{"formula": "ZnSr2N2", "sg": "I4/mmm", "case": "at 10 GPa", "xc": "PBE+D4", "volume [Å³/atom]": 17, "experiment": "ZnSr2N2 (I4/mmm) at ambient pressure: volume = 19.24 Å³/atom (diffraction)"}
{"formula": "B8P7N", "sg": "P3m1", "xc": "PET-OMAD-S (machine-learned potential)", "bulk modulus [GPa]": 177}